Compound & Space group & Method & Volume per atom [Å³/atom] & experiment \\
\hline
CsK3LaBi3S8 & R-3m & r²SCAN+rVV10 & 28.5 & - \\
uranyl sulfate & P21/c & r²SCAN+rVV10 & 14.8 & volume 15.08 Å³/atom (diffraction) \\
LaYRu4Si4 & Cmmm & r²SCAN & 17.2 & - \\
BiAlF6 & R-3 & r²SCAN & 13.8 & - \\
(NH4)3CuAl4(NH3)F16 & P1 & r²SCAN & 8.5 & - \\
CaAl2SiO6 & C2 & r²SCAN & 10.5 & - \\
La4In2O4Te3 & I4/mmm & r²SCAN & 25.1 & - \\
LiGdAg2Ir2(SO4)6 & Cc & r²SCAN & 12.4 & - \\